1. B20 iron monogermanide, (100)-oriented surface: DFT-r2SCAN surface formation energy 1.17 J m-2
2. TaCd7Zn8Sn16Sb32 (P-4): r2SCAN+rVV10 cell volume per atom 32.7 Å³ per atom
3. ordered Hg0.2Cd0.8S (R3m): DFT-HSE06 cell volume per atom 25.6 Å³ per atom
4. LiAgGa2 (F-43m): r2SCAN+rVV10 cell volume per atom 15.8 Å³ per atom
5. Tb2Ir2Hg (C2/c), (010)-oriented surface: DFT-r2SCAN surface formation energy 1.26 J m-2
6. eta-Fe5Si3, double counting: fixed, kelvin: 600: r2SCAN+DMFT at 600 K with a fixed double counting magnetic-ion character at the poorer band edge in DMFT, set to 0 if gapless or if a wide band determines the gap 0.00 %
7. ZnGa2GeN4 (I-42m): DFT-r2SCAN Eb (hydrogenic donor) 26.1 meV, donor Bohr radius 27.3 Å, static relative permittivity εr screening a point charge 10.1
8. Zr4NbC5 (R-3m): DFT-r2SCAN bulk elastic modulus 246 GPa
9. Mg4NiO4(OH)2 (R-3m), (0001)-oriented surface: r2SCAN+U+rVV10 surface formation energy 0.32 J m-2
10. orthorhombic rhodium monogermanide, (011)-oriented surface: DFT-r2SCAN E_vac − EF 4.57 eV
11. Mn4N3 (P4/mmm): DFT-r2SCAN largest atomic magnetic moment 3.39 μ_B, net magnetization 0.09 T, abs(P(EF)) 25 %, ferromagnetic stabilization energy relative to the lowest competing magnetic order -213 meV per magnetic atom
12. ScNi2In2 (P-3m1), (10-10)-oriented surface, non-spin-polarized: DFT-r2SCAN surface formation energy 1.34 J m-2
13. ZrNiGe2 (P4/nmm), (001) surface: RPBE H adsorption energy (RPBE) -0.147 eV, E_ads of CO (RPBE) -1.31 eV, difference in adsorption energy (H minus CO) calculated with the RPBE functional 1.16 eV
14. Bi16SiO19(SO3)7 (P1): DFT-HSE06 calculated E_gap 3.66 eV
15. A15 Cr3Ge: DFT-r2SCAN density ρ 7.43 g/cm^3, ΔE vs. competing phases 37 meV/atom, cohesive energy 3.56 eV atom⁻¹, D(EF) 0.61 per eV per atom; vs lab value: density 7.68 g/cm³ (cubic)
16. NaTa3N5 (Cmcm): DFT-PBEsol cell volume per atom 11.6 Å³ per atom; vs lab value: volume 11.69 Å³/atom (diffraction)
17. Al2Mo3O12 (aluminium molybdate) (Pbcn), V_Mo (q = 0) defect, Mo-rich conditions: r2SCAN+U defect formation enthalpy ΔHf 11.25 eV
18. ordered Mg0.5Cd0.4375Zn0.0625O (P-1): r2SCANh calculated E_gap 3.03 eV
19. Zr4Ga3Ge (Imm2): DFT-r2SCAN cell volume per atom 19.1 Å³ per atom
20. CsBiCdTe3 (Cmcm): r2SCAN+rVV10 cell volume per atom 37.8 Å³ per atom
21. hcp thulium, (0001)-oriented surface: r2SCAN+D4 E_vac − EF 3.41 eV; vs lab value: Tm (P63/mmc): work function 3.1 eV (polycrystal, experimental value quoted from Rare Earth Metals and Alloys)
22. KNaSmNbO5 (P4/nmm): DFT-HSE06 (remark: 4f levels left out) calculated smallest direct band-gap energy Eg,dir 4.95 eV
23. RhPdB (Fdd2): r2SCAN+rVV10 net magnetic moment μ 0.00 μB per atom
24. Ti3Mn2Hg (P4/mmm): DFT-r2SCAN largest atomic magnetic moment 2.89 μ_B, net magnetization 0.00 T, abs(P(EF)) 0.00 %, ferromagnetic stabilization energy relative to the lowest competing magnetic order -43 meV per magnetic atom